First-principles data

crystal  space group  system  functional  remark  result  measured
PdFe2  C2/m, monoclinic  -  DFT (PBEsol)  not the ground state  average of the 12 shortest interatomic distances from the Pd site 2.650 Å  -
TiNbSi2  Pmmm, orthorhombic  -3% uniaxial strain along [010]  DFT (PBE)  -  cell volume per atom 15 Å^3/atom  -
Ga3PSb2  Imm2, orthorhombic  -  DFT (LDA)  -  cell volume per atom 25 Å^3/atom  -
CdTiO2Se  P4/mmm  on the lattice of CdTiO2S  optB86b-vdW  -  electronic density of states near the Fermi level (within about 0.2 eV) 0.147 states/eV per atom  -
ilmenite NiTiO3  -  +1.2% biaxial strain in the (0001) plane  DFT (PBE)  -  net magnetic moment μ 0.4 μB per atom  unstrained NiTiO3 (R-3): saturation moment per atom = 0.446 μB (in a saturating field, 1.5 K, pulsed-field magnetisation)
InGaAlAs3  Fdd2, orthorhombic  -  PET-OMAD-S (machine-learned potential)  -  B0 60 GPa  -
ScNbS4  I-4, tetragonal  -  B3LYP  -  theoretical smallest valence-to-conduction band gap at the same k-point 3.354 eV  -
ZnGa2GeO6  P-6m2, hexagonal  -  DFT (LDA)  doubtful: it includes the strain energy of another functional's geometry  formation energy per atom -1.9 eV atom⁻¹  -